Formula; Space group; Case; expt.; Functional; Remark; Result
ReMoO6; P4/mmm; +2.4% isotropic strain within the (001) plane; -; DFT-PBEsol; -; "D(E) averaged from about 0.2 eV below to about 0.2 eV above E_F 0.167 states/eV per atom; avg. in-plane stress (+ = tension) 13.80 GPa"
CdPbAs2; P-4m2; at a pressure of 2 GPa; -; SCAN; doubtful; D(E) averaged from about 0.2 eV below to about 0.2 eV above E_F 0.119 states/eV per atom
CoPd; R-3m; -; CoPd (phase not stated): ordered moment 1.97 μB (for Co, neutron diffraction); DFT (LDA); -; "D(E) averaged from about 0.2 eV below to about 0.2 eV above E_F 1.215 states/eV per atom; Fermi velocity averaged over the Fermi surface 3.278 10⁵ m/s; near-E_F spin polarization -75.39 %; maximum spin magnetic moment on a single atom 1.909 Bohr magnetons"
TaPtSe4; P2/m; -; -; AM05; -; D(E) averaged from about 0.2 eV below to about 0.2 eV above E_F 0.563 states/eV per atom
TiAu2; I4/mmm; -; -; DFT (LDA); -; "D(E) averaged from about 0.2 eV below to about 0.2 eV above E_F 0.712 states/eV per atom; Fermi velocity averaged over the Fermi surface 1.614 10⁵ m/s; maximum spin magnetic moment on a single atom 0.000 Bohr magnetons"
EuSnO2Cl2; P4mm; -; -; DFT-PBEsol; doubtful; "D(E) averaged from about 0.2 eV below to about 0.2 eV above E_F 1.033 states/eV per atom; near-E_F spin polarization 75.28 %"
LaRu3Si2; P6/mmm; -; -; DFT-PBEsol; -; D(E) averaged from about 0.2 eV below to about 0.2 eV above E_F 0.930 states/eV per atom
LiCa2Al; Fm-3m; -; -; LDA (VWN); -; "D(E) averaged from about 0.2 eV below to about 0.2 eV above E_F 0.657 states/eV per atom; Fermi velocity averaged over the Fermi surface 3.433 10⁵ m/s"
MoSi4C5; P3m1; +3% [0001] uniaxial strain, lateral dimensions fixed; -; DFT-PBEsol; -; "D(E) averaged from about 0.2 eV below to about 0.2 eV above E_F 0.186 states/eV per atom; total energy per atom referenced to zero strain 14.67 meV per atom; uniaxial stress σ (positive in tension) 14.01 GPa"
WMoGeSi3; Cm; +1% isotropic strain within the (001) plane; -; DFT (LDA); -; D(E) averaged from about 0.2 eV below to about 0.2 eV above E_F 0.122 states/eV per atom
Ti4CN3; C2/m; +2.4% isotropic strain within the (001) plane; -; DFT-PBEsol; -; "D(E) averaged from about 0.2 eV below to about 0.2 eV above E_F 0.366 states/eV per atom; total energy per atom referenced to zero strain 20.34 meV per atom; avg. in-plane stress (+ = tension) 13.89 GPa"
Mo2Ru3Ag3; Amm2; under +5.4% shear between [001] and [010]; -; DFT-PBE; -; D(E) averaged from about 0.2 eV below to about 0.2 eV above E_F 0.671 states/eV per atom
La2AlAs3; P-6m2; -; -; PBE+D3(BJ); -; D(E) averaged from about 0.2 eV below to about 0.2 eV above E_F 0.492 states/eV per atom
niobium nitride; P6_3mc; -; -; r²SCAN+SOC; -; "D(E) averaged from about 0.2 eV below to about 0.2 eV above E_F 0.263 states/eV per atom; Fermi velocity averaged over the Fermi surface 3.290 10⁵ m/s"
CoPt; Pm-3m; -; CoPt (P4/mmm): ordered moment 1.7 μB (powder, for Co, neutron diffraction); DFT-PBEsol; -; "D(E) averaged from about 0.2 eV below to about 0.2 eV above E_F 1.710 states/eV per atom; Fermi velocity averaged over the Fermi surface 2.375 10⁵ m/s; near-E_F spin polarization -86.41 %; maximum spin magnetic moment on a single atom 1.979 Bohr magnetons"
SrCaRu2O6; Imm2; -; -; LDA+U; -; "D(E) averaged from about 0.2 eV below to about 0.2 eV above E_F 0.839 states/eV per atom; near-E_F spin polarization -2.78 %; maximum spin magnetic moment on a single atom 0.713 Bohr magnetons"
HfZrMoN3; I4mm; -; -; DFT-PBEsol; doubtful; D(E) averaged from about 0.2 eV below to about 0.2 eV above E_F 0.406 states/eV per atom
AuNiIn; P6_3/mmc; -; -; revPBE; -; D(E) averaged from about 0.2 eV below to about 0.2 eV above E_F 0.456 states/eV per atom
LaY; P3m1; under +2.25% shear between [1-100] and [11-20]; -; DFT-r2SCAN; -; "D(E) averaged from about 0.2 eV below to about 0.2 eV above E_F 1.494 states/eV per atom; total energy per atom referenced to zero strain 0.781 meV per atom; tangential stress 0.332 GPa"
PbSi2; C2/m; same cell size and shape as SnSi2; -; DFT-PBE; doubtful; D(E) averaged from about 0.2 eV below to about 0.2 eV above E_F 0.078 states/eV per atom
NbWC; P4/nmm; -; -; DFT-r2SCAN; -; D(E) averaged from about 0.2 eV below to about 0.2 eV above E_F 0.449 states/eV per atom
ordered NiSn0.75Si0.25; Pm; +3% biaxial strain parallel to (010), zero out-of-plane strain; -; DFT-r2SCAN; -; "D(E) averaged from about 0.2 eV below to about 0.2 eV above E_F 0.333 states/eV per atom; total energy per atom referenced to zero strain 19.26 meV per atom; avg. in-plane stress (+ = tension) 6.021 GPa"
AgCuSn2; Pmma; -; -; DFT-PBEsol; -; D(E) averaged from about 0.2 eV below to about 0.2 eV above E_F 0.358 states/eV per atom
Bi2RuScO6; R3; -; -; WC; -; "D(E) averaged from about 0.2 eV below to about 0.2 eV above E_F 0.427 states/eV per atom; near-E_F spin polarization -91.11 %; maximum spin magnetic moment on a single atom 0.721 Bohr magnetons"